DFT results

We ran PBEsol on La3Sc (Imm2) and found that its unit cell dimension a is 3.587 Å, its lattice parameter b is 11.55 Å, its lattice parameter c is 6.107 Å, its crystal density is 6.058 g cm⁻³, its mean nearest-neighbor separation is 3.468 Å and its separation of the closest pair of atoms is 3.451 Å.

When Mn substituting for Sc (site 3 of 3) in Sc5InN6 (P-3m1) (1 in 15) is calculated with PBEsol, the unit cell dimension a is 3.173 Å, the lattice parameter c is 15.43 Å, the ⟨d⟩ from the doped site to its 6 NNs is 2.154 Å and the relative change in mean atomic volume is -1.818 %.

When ZrPtGe (F-43m) is calculated with PBEsol, the unit cell dimension a is 6.133 Å.

We ran PBE+D3(BJ) on hafnium at the tin position (Hf_Sn) in berndtite (tin disulfide) (P-3m1) (1 of 9 replaced) and found that its unit cell dimension a is 3.662 Å, its lattice parameter c is 5.820 Å, its ⟨d⟩ from the doped site to its 6 NNs is 2.564 Å and its relative change in mean atomic volume is 0.069 %.

We ran PBEsol on nitrogen at the oxygen position (N_O) (site 3 of 5) in Sc4Y2O9 (R3) (with 11.1% nitrogen) and found that its unit cell dimension a is 5.971 Å, its lattice parameter c is 17.19 Å, its ⟨d⟩ from the doped site to its 3 NNs is 2.352 Å and its relative change in mean atomic volume is 0.651 %.

When Pb2ZrTiO6 (PZT 50/50) (Pmm2) is calculated with PBE, the unit cell dimension a is 4.034 Å, the lattice parameter b is 7.987 Å and the lattice parameter c is 4.451 Å.

We ran PBEsol on ordered Sn0.25Si0.75 (Fmm2) and found that its unit cell dimension a is 4.017 Å, its lattice parameter b is 9.613 Å, its lattice parameter c is 10.16 Å, its crystal density is 3.435 g cm⁻³, its mean nearest-neighbor separation is 2.414 Å and its average distance between Si and its 4 nearest neighbours is 2.444 Å.

We ran PBE on KNaSe (F-43m) and found that its unit cell dimension a is 7.351 Å.

When CoNiSi (F-43m) is calculated with PBEsol, the unit cell dimension a is 5.289 Å.

When nickel at the zinc position (Ni_Zn) in ordered Cd0.5Zn0.5O (P3m1) (1 of 9 replaced) is calculated with PBEsol, the unit cell dimension a is 3.375 Å, the lattice parameter c is 5.633 Å, the ⟨d⟩ from the doped site to its 4 NNs is 1.948 Å and the relative change in mean atomic volume is -0.289 %.

We ran PBEsol on WTiC2 (P-6m2) and found that its unit cell dimension a is 3.579 Å, its lattice parameter c is 4.233 Å, its crystal density is 9.044 g cm⁻³, its mean nearest-neighbor separation is 2.066 Å and its separation of the closest pair of atoms is 2.066 Å.

When cubic CsHgCl3 is calculated with PBE, the unit cell dimension a is 5.402 Å, the crystal density is 4.634 g cm⁻³, the mean nearest-neighbor separation is 2.925 Å and the average distance between Hg and its 6 nearest neighbours is 2.701 Å. In experiments on it, a = 5.44 Å (perovskite).

We ran r2SCAN on Zn substituting for In (site 1 of 5) in In5PAs4 (Cm) (10% Zn) and found that its unit cell dimension a is 14.07 Å, its lattice parameter b is 4.242 Å, its lattice parameter c is 10.44 Å, its ⟨d⟩ from the doped site to its 4 NNs is 2.448 Å and its relative change in mean atomic volume is -2.681 %.

We ran PBEsol on AuPd3In (Cm) and found that its unit cell dimension a is 5.096 Å, its lattice parameter b is 2.931 Å, its lattice parameter c is 10.99 Å, its crystal density is 12.93 g cm⁻³, its mean nearest-neighbor separation is 2.734 Å and its average distance between Pd and its 12 nearest neighbours is 2.846 Å.

We ran PBE on Br substituting for Se in LiSnTeSe (R3m) (25% Br) and found that its unit cell dimension a is 4.173 Å, its lattice parameter c is 20.80 Å, its ⟨d⟩ from the doped site to its 6 NNs is 2.953 Å and its relative change in mean atomic volume is 3.816 %.

When YAuZn4 (P6/mmm) is calculated with PBE, the unit cell dimension a is 4.420 Å, the lattice parameter c is 6.314 Å, the crystal density is 8.509 g cm⁻³, the mean nearest-neighbor separation is 2.702 Å and the separation of the closest pair of atoms is 2.552 Å.

When VMoO5 (vanadyl molybdate) (P4/n) is calculated with r²SCAN+D3(BJ), the unit cell dimension a is 6.534 Å, the lattice parameter c is 4.210 Å, the crystal density is 4.192 g cm⁻³, the mean nearest-neighbor separation is 1.717 Å and the mean spacing of neighbouring layers is 4.210 Å. When it is measured, a = 6.608, c = 4.265 Å (diffraction).

We ran r2SCAN on ThCu2Si2 (I4/mmm) and found that its unit cell dimension a is 4.118 Å and its lattice parameter c is 9.743 Å. Experiment gives it a = 4.104, c = 9.864 Å (ThCr2Si2 type, X-ray diffraction).

When tin at the arsenic position (Sn_As) in Ag3AsO4 (silver arsenate) (P-43n) (1 of 4 replaced) is calculated with PBE, the unit cell dimension a is 6.237 Å, the ⟨d⟩ from the doped site to its 4 NNs is 1.994 Å and the relative change in mean atomic volume is 0.283 %.

When ordered Mg0.5Zn0.5O (P3m1) (+0.8% biaxial strain in the (0001) plane) is calculated with PBE, the unit cell dimension a is 3.326 Å and the lattice parameter c is 5.164 Å.

When antimony at the silicon position (Sb_Si) in Si2N2O (disilicon dinitride oxide) (Cmc2_1) (1 of 12 replaced) is calculated with PBE, the unit cell dimension a is 9.137 Å, the lattice parameter b is 5.578 Å, the lattice parameter c is 4.944 Å, the ⟨d⟩ from the doped site to its 4 NNs is 2.057 Å and the relative change in mean atomic volume is 3.388 %.

We ran PBEsol on carbon at the nitrogen position (C_N) (site 2 of 6) in ordered In0.5Sc0.5N (Cm) (1 of 18 replaced) and found that its unit cell dimension a is 12.39 Å, its lattice parameter b is 3.560 Å, its lattice parameter c is 8.261 Å, its ⟨d⟩ from the doped site to its 4 NNs is 2.182 Å and its relative change in mean atomic volume is 0.479 %.

When niobium at the molybdenum position (Nb_Mo) in ordered W0.5Mo0.5S2 (P-6m2) ((0001)-oriented, in-plane biaxial strain of +3%, 1 of 4 sites doped) is calculated with PBE+D3(BJ), the unit cell dimension a is 3.245 Å, the lattice parameter c is 11.90 Å, the ⟨d⟩ from the doped site to its 6 NNs is 2.447 Å and the relative change in mean atomic volume is -0.763 %.

We ran rev-vdW-DF2 on gallium at the lead position (Ga_Pb) in PbSiSe3 (R3m) (with 25% gallium) and found that its unit cell dimension a is 3.693 Å, its lattice parameter c is 31.93 Å, its ⟨d⟩ from the doped site to its 3 NNs is 2.317 Å and its relative change in mean atomic volume is -0.519 %.

When ordered In0.25Ga0.75Sb (Amm2) is calculated with r2SCAN, the unit cell dimension a is 4.413 Å, the lattice parameter b is 8.835 Å and the lattice parameter c is 12.49 Å.

We ran PBE on Ni substituting for Ti in BaTiO3 (Amm2) (25% Ni) and found that its unit cell dimension a is 3.951 Å, its lattice parameter b is 5.757 Å, its lattice parameter c is 5.819 Å, its ⟨d⟩ from the doped site to its 4 NNs is 1.918 Å and its relative change in mean atomic volume is -2.325 %.

We ran PBEsol on phosphorus at the nitrogen position (P_N) in Zr2N (P4_2/mnm) (1 of 8 replaced) and found that its unit cell dimension a is 5.434 Å, its lattice parameter c is 3.331 Å, its ⟨d⟩ from the doped site to its 6 NNs is 2.446 Å and its relative change in mean atomic volume is 4.164 %.

We ran r²SCAN+D3(BJ) on Zr2SnPtS8 (C2/m) and found that its unit cell dimension a is 11.63 Å, its lattice parameter b is 7.248 Å, its lattice parameter c is 8.392 Å, its crystal density is 4.762 g cm⁻³, its mean nearest-neighbor separation is 2.469 Å and its conventional unit cell angle β is 132.1 °.

When Ga3Al2As4Sb (Cm) is calculated with PBE, the unit cell dimension a is 7.144 Å, the lattice parameter b is 4.127 Å and the lattice parameter c is 17.06 Å.

When vanadium at the cadmium position in zinc-blende cadmium telluride (1 of 16 replaced) is calculated with PBEsol, the unit cell dimension a is 6.485 Å, the ⟨d⟩ from the doped site to its 4 NNs is 2.666 Å and the relative change in mean atomic volume is -0.513 %.

When nitrogen at the oxygen position (N_O) (next to 2 Mg and 2 Ti) in MgZrTiO5 (Amm2) (with 5% nitrogen) is calculated with r2SCAN, the unit cell dimension a is 10.27 Å, the lattice parameter b is 3.861 Å, the lattice parameter c is 10.12 Å, the ⟨d⟩ from the doped site to its 4 NNs is 2.122 Å and the relative change in mean atomic volume is 0.768 %.

We ran PBEsol on iron at the nickel position (Fe_Ni) (site 3 of 3) in NiCu (P-6m2) (with 6.67% iron) and found that its unit cell dimension a is 2.474 Å, its lattice parameter c is 20.51 Å and its ⟨d⟩ from the doped site to its 12 NNs is 2.497 Å.